EuGe2-type CaSi2 (P-3m1) / RPBE / atomic volume 22.3 Å³/atom; vs measured: volume 22.25 Å³/atom (diffraction)
stannite Cu2HgSiTe4 (I-42m) / PBEsol (remark: doubtful: the gap is so narrow that the bands may be crossed or inverted) / computed min. direct gap 0.053 eV
WHfCN (R3m) / MACE-MPA-0 (machine-learned potential) / bulk modulus B_0 280 GPa
SnCSi2Te8 (P3m1) / SevenNet-l3i5 (machine-learned potential) (remark: without LO-TO splitting) / maximum zone-center phonon frequency (no LO-TO splitting) 579 1/cm
AuAg2CuIn12 (Pmm2) / r2SCAN / atomic volume 24.5 Å³/atom
MgZnCo4O8 (F-43m) / PBEsol+U / computed min. direct gap 2.282 eV
K3RbSeTe4 (Ima2) / PBE (remark: doubtful) / electron effective mass m* 1.15 m0
lithium hydride (P63/mmc) / PBEsol / computed electronic band gap 1.51 eV
Y2In3N5 (Immm) / r2SCAN / electron effective mass m* 0.10 m0
CdZnSn2O6 (R3), -2.4% (0001) biaxial strain / LDA / m_h* (harmonic average over directions) 2.287 m0
HfZrWMo3 (R3m) / PET-OMat-S (machine-learned potential) / bulk modulus B_0 194 GPa
Hg3Zn5S8 (P3m1), +2% (0001) biaxial strain / PBE / E(ε) − E(0) 5.446 meV/atom / average in-plane stress (tensile positive) 2.033 GPa